First-principles data

In the lab, AlAs (F-43m) shows a volume of 22.67 Å³/atom (diffraction).
Task: estimate the DFT (LDA) result for wurtzite AlAs (P63mc).
Answer: atomic volume 22.4 Å³ per atom

Q: What does DFT-r2SCAN give for the lanthanum palladium copper germanide La2PdCuGe2 (P-6m2) (uniaxial [1-100] strain of +1.6%)?
A: The atomic volume is 22.8 Å³ per atom.